In the lab, S2Sn (P-3m1) shows a band gap of 2.14 eV (300 K, optical absorption). With TASK, we obtain for 2H-S2Sn (P-3m1) a theoretical band gap Eg of 2.2 eV.
With r2SCAN, we obtain for MgN2Zr (R-3m) ((0001)-plane biaxial strain: +1%) a theoretical smallest direct gap of 2.488 eV.
Calculations on In2LaPd (Cmcm) with PBEsol yield a formation enthalpy of -0.7 eV per atom.
With mBEEF, we obtain for BiO4Sc (C2/c) a harmonic average of the effective mass of holes over crystal directions of 3.391 m0.
With SevenNet-l3i5 (machine-learned potential), we obtain for LiSScSe (R3m) an atomic volume of 22 Å^3/atom.
With GAM, we obtain for Ge7Si3 (R3m) (+2% biaxial (0001) strain at constant perpendicular cell length) (remark: doubtful: the gap is so narrow that the bands may be crossed or inverted) a theoretical smallest direct gap of 0.093 eV.
Calculations on K2P2Si (Ibam) with r2SCAN (remark: without LO-TO splitting) yield a maximum zone-center phonon frequency (no LO-TO splitting) of 485 cm-1.
Calculations on Ge2Ni6Si (P-62m) with MACE-MPA-0 (machine-learned potential) yield an elastic tensor component C44 of 91.76 GPa, a ν_VRH of 0.340, a polycrystalline longitudinal sound velocity of 5.647 km s⁻¹, a polycrystalline transverse sound velocity of 2.778 km s⁻¹ and a Debye temperature ΘD from the average sound velocity of 410.0 K.
Calculations on F6GeSr (Fm-3m) ((111)-plane biaxial strain: +2.4%) with DD-r²SCANH+SOC yield a theoretical smallest direct gap of 13.38 eV.
With r2SCAN, we obtain for AgF5Fr (C2/m) ((010)-plane biaxial strain: +2%) a density of electronic states g(E) within roughly 0.2 eV on either side of the Fermi level of 0.074 states/eV per atom, an E(ε) − E(0) of 1.759 meV/atom and an average in-plane normal stress (+ tensile, − compressive) of 0.708 GPa.
Calculations on Cu2Ga2Se3S (C2) (at 1 GPa) with r2SCAN yield a lowest zone-centre optic mode frequency (negative when imaginary) of 66.25 cm-1.
With r²SCAN+rVV10, we obtain for Al6NbNi4Ta (I4/mmm) a formation enthalpy of -0.6 eV per atom.
Calculations on AuClO2Sr2 (R-3m) with WC (remark: doubtful: it includes the strain energy of another functional's geometry) yield a formation enthalpy of -2.2 eV per atom.
Calculations on AuCa2Pd (Fm-3m) ((110)-plane biaxial strain: -1%) with MS2 yield a density of electronic states g(E) within roughly 0.2 eV on either side of the Fermi level of 0.451 states/eV per atom, a Fermi-surface average of vF of 7.083 10⁵ m/s, an E(ε) − E(0) of 1.364 meV/atom and an average in-plane normal stress (+ tensile, − compressive) of -0.979 GPa.
With WC, we obtain for full-Heusler Pd2SnTi a theoretical band gap Eg of 0.0 eV.
With HSE06, we obtain for Au4PdSn (C2/m) ((010)-plane biaxial strain: +0.75%) a lowest zone-centre optic mode frequency (negative when imaginary) of 47.88 cm-1.
Calculations on As2Hg3In3PSe3 (Cm) with r²SCAN+D3(BJ)-ATM yield an atomic volume of 28 Å^3/atom.
Calculations on CuNi2Y3 (P4/mmm) with r2SCAN yield a density of electronic states g(E) within roughly 0.2 eV on either side of the Fermi level of 0.664 states/eV per atom.
With PBEsol, we obtain for CuSi2Ti (P4/nmm) an elastic tensor component C33 of 219.4 GPa, an elastic tensor component C44 of 121.2 GPa, a ν_VRH of 0.223, a polycrystalline longitudinal sound velocity of 7.310 km s⁻¹, a polycrystalline transverse sound velocity of 4.363 km s⁻¹ and a Debye temperature ΘD from the average sound velocity of 606.0 K.
Calculations on AlMo7 (P4/mmm) with HSE06 yield a lowest zone-centre optic mode frequency (negative when imaginary) of 145.8 cm-1.
As measured, unstrained BMo (β, Cmcm) has a band gap of 0 eV (metallic, no gap). With HLE17, we obtain for beta-BMo (Cmcm) ((001)-plane biaxial strain: -1.6%) a theoretical band gap Eg of 0.0 eV.
Calculations on GeSi10C (P3m1) with MACE-MPA-0 (machine-learned potential) (remark: without LO-TO splitting) yield a maximum zone-center phonon frequency (no LO-TO splitting) of 637 cm-1.
Calculations on IrNiSi2 (Pmm2) with PBEsol yield a density of electronic states g(E) within roughly 0.2 eV on either side of the Fermi level of 0.284 states/eV per atom, a Fermi-surface average of vF of 5.452 10⁵ m/s, a G_VRH of 101.0 GPa, an E_Hill of 262.9 GPa, a direction-averaged Drude plasma frequency of 4.715 eV and a product of resistivity and electron mean free path, averaged over directions of 14.68 10⁻¹⁶ Ω m².
Calculations on LiNiSi2Y (I-4m2) with PBEsol yield a formation enthalpy of -0.7 eV per atom.